{"compound": "Al2TeSe", "space_group": "R3m, no. 160", "system": "same cell size and shape as Ga2TeSe", "method": "HSEsol", "calculated energy gap [eV]": 1.29}
{"compound": "ZrSnHf2Si4O16", "space_group": "Immm", "system": "-3.6% biaxial strain in the (001) plane", "method": "PBE", "electron band mass [mₑ]": 0.63}
{"compound": "HfTa2Nb2C5", "space_group": "Cm, no. 8", "system": "+0.8% (001) biaxial strain", "method": "r²SCAN", "electronic density of states near the Fermi level (within about 0.2 eV) [states/eV per atom]": 0.304}
{"compound": "Fe3CoNi8", "space_group": "P2/m, no. 10", "system": "-1.5% (010) biaxial strain", "method": "LDA", "volume per atom [Å³/atom]": 10.1}
{"compound": "GeTe (germanium telluride)", "space_group": "P6_3/mmc, no. 194", "method": "optB88-vdW", "G_VRH [GPa]": 28.89, "polycrystalline Young's modulus (Hill) [GPa]": 72.03, "structural energy difference relative to the R3m form [meV/atom]": 70.78, "Poisson's ratio ν_H in the Hill approximation": 0.247, "aggregate compressional wave velocity V_P [km s⁻¹]": 3.817, "shear sound speed (polycrystalline) [km s⁻¹]": 2.213, "measured": "GeTe (R3m): shear modulus 23.4 GPa (ultrasonic pulse-echo time of flight), Young's modulus 50.9 GPa (resonant ultrasound spectroscopy at room temperature), transverse speed of sound 1.8 km/s (polycrystal, resonant ultrasound spectroscopy); GeTe (rhombohedral, R3m): Poisson's ratio 0.25 (ceramic, 300 K, derived from ultrasonic sound velocities), longitudinal speed of sound 3.384 km/s (ceramic, 300 K, ultrasonic flaw detector)"}
{"compound": "Li2PbTiO4", "space_group": "I-4m2, no. 119", "system": "6 GPa", "method": "PBEsol", "remark": "doubtful: the gap is so narrow that the bands may be crossed or inverted", "calculated energy gap [eV]": 0.08}
{"compound": "NbMo2CrN4", "space_group": "P-3m1, no. 164", "method": "MACE-MPA-0 (machine-learned potential)", "elastic modulus C44 [GPa]": 152.4, "Poisson's ratio ν_H in the Hill approximation": 0.306, "aggregate compressional wave velocity V_P [km s⁻¹]": 8.626, "shear sound speed (polycrystalline) [km s⁻¹]": 4.561, "Debye temperature from elastic constants [K]": 707.4}
{"compound": "HfZrO4", "space_group": "I-4m2", "system": "+4.5% shear strain between [110] and [001]", "method": "r²SCAN", "calculated energy gap [eV]": 4.67}
{"compound": "HfTiCr2N4", "space_group": "P2/m, no. 10", "method": "MACE-MPA-0 (machine-learned potential)", "E_form [eV/atom]": -1.07}
{"compound": "VTa2NbS8", "space_group": "Pmmm, no. 47", "system": "-1% (001) biaxial strain", "method": "PBEsol", "electronic density of states near the Fermi level (within about 0.4 eV) [states/eV per atom]": 0.557, "DOS spin polarization near E_F [%]": 11.30, "highest spin magnetic moment among all atomic sites [μ_B]": 0.593, "energy relative to the unstrained structure [meV/atom]": 3.681, "mean in-plane normal stress in the tension-positive convention [GPa]": -2.968}
{"compound": "Sn3GeO8", "space_group": "Cmmm, no. 65", "method": "MACE-MPA-0+D3(BJ) (machine-learned potential)", "remark": "without LO-TO splitting", "highest phonon wavenumber at q = 0 (without LO–TO splitting) [cm⁻¹]": 743}
{"compound": "CaHgF4", "space_group": "Cmmm", "method": "PBE", "electron band mass [mₑ]": 0.61}
{"compound": "HoFe3Si7", "space_group": "R-3c, no. 167", "method": "PBE", "E_form [eV/atom]": -0.42}
{"compound": "CoPtSi2", "space_group": "Pmc2_1, no. 26", "system": "+0.75% (001) biaxial strain", "method": "PBEsol", "volume per atom [Å³/atom]": 13.3}
{"compound": "ZrOHCl", "space_group": "Pmm2", "system": "+1.6% biaxial strain in the (001) plane, other dimensions held", "method": "PBE", "electronic density of states near the Fermi level (within about 0.2 eV) [states/eV per atom]": 0.592, "Fermi-surface average of v_F [10⁵ m/s]": 2.087, "energy relative to the unstrained structure [meV/atom]": 3.778, "mean in-plane normal stress in the tension-positive convention [GPa]": 2.899}
{"compound": "BN", "space_group": "F-43m", "method": "LDA", "electron band mass [mₑ]": 0.39}